With DFT-PBEsol, we obtain for CaCuSbTe3 in P21/m a formation energy of -0.55 eV per atom.
With PET-OMat-S (machine-learned potential), we obtain for Sr2AuP in #160 a formation energy of -0.90 eV per atom.
With LAK, we obtain for NiAuAgIn2 in #156 a density of states within about 0.2 eV of the Fermi level of 0.449 states/eV per atom.
With hybrid DFT (HSE06), we obtain for TaWMo4CuIr in Pmm2 a density of states within about 0.2 eV of the Fermi level of 0.708 states/eV per atom.
With PET-MAD-S 1.6 (machine-learned potential), we obtain for CdSc4P4Se in #160 an elastic constant C44 of 12.51 GPa, a Poisson's ratio (Hill average) of 0.407, a longitudinal speed of sound in a polycrystal of 5.170 km/s, a transverse speed of sound in a polycrystal of 2.046 km/s and an elastic Debye temperature of 231.7 K.
With DFT (r2SCAN), we obtain for V3In in #123 a volume of 15.2 Å³ per atom.
Calculations on HfTi2MoC2N2 in #5 (C2 order) with DFT (r2SCAN) yield a density of 8.354 g/cm³, a mean distance to the nearest neighbour of 2.129 Å, a lattice constant a of 6.166 Å, a lattice constant b of 8.816 Å, a lattice constant c of 6.175 Å and a β of the conventional cell of 90.47 °.
Calculations on LiAlSn2O6 in #25 with rigid-ion Morse (force field) yield a volume of 11.9 Å³ per atom.
Calculations on ZnAc2O4 in #139 (-0.5% biaxial strain in the (001) plane) with HSE06+BSE yield a binding energy of the lowest direct exciton of 0.364 eV and a refractive index at 589 nm with excitons of 2.102.
Calculations on CuAl2 in #139 with DFT (r2SCAN) yield a volume of 14.2 Å³ per atom. As measured, CuAl2 (I4/mcm) has a volume of 14.96 Å³/atom (diffraction).
Calculations on CaZnO2 in #59 (+2.4% biaxial strain in the (001) plane) with rigid-ion Morse (force field) yield an energy relative to the unstrained cell of 10.24 meV/atom and a mean in-plane stress, positive in tension of 5.745 GPa.
With HSE12s+SOC, we obtain for CaLi in #221 a bulk modulus of 16 GPa.